Calculated properties

| compound | symmetry | system | measured | method | result |
|---|---|---|---|---|---|
| Mo2S3Se | - | phosphorus at the sulfur position (site 2 of 3) in a sheet, 8.33% P substitution | - | r²SCAN | distance between the outermost atomic planes 3.260 Å; avg. dopant–NN distance (3 neighbors) 2.382 Å; ΔA_atom/A_atom 0.949 % |
| trigonal AuAlSn2(11-20) | P-3m1 | film thickness 4.5 Å | - | GGA-PBE | theoretical band gap Eg 0.0 eV |
| orthorhombic Nb3AsP2(010) | Imm2 | film thickness 15.2 Å | - | GGA-PBE | workfunction 4.6 eV |
| monoclinic Pb3Se2Te | P2_1/m | - | - | PET-MAD-S 1.6 (machine-learned potential) | E_form -0.6 eV per atom |
| zincblende zinc monosulfide(110) | F-43m | film thickness 7.6 Å | electron affinity = 3.8 eV ((110) face, photoemission ionisation energy minus band gap) | PBEsol+D3 | conduction band minimum below the vacuum level 3.6 eV |
| face-centered cubic palladium(110) | - | film thickness 9.8 Å | Pd (fcc, Fm-3m): mean surface energy = 2.1 J/m² | GGA-PBE | specific surface energy 1.6 J m-2 |
| BiSb3Te6 | Cm | neutral Bi-on-Sb antisite (site 3 of 3), 30-atom cell | - | PBE+D3(BJ) | density of states within about 0.4 eV of the Fermi energy 0.184 states/eV per atom |
| trigonal NaAg3C2O6 | P-3m1 | - | - | GGA-PBE | E_form -0.9 eV per atom |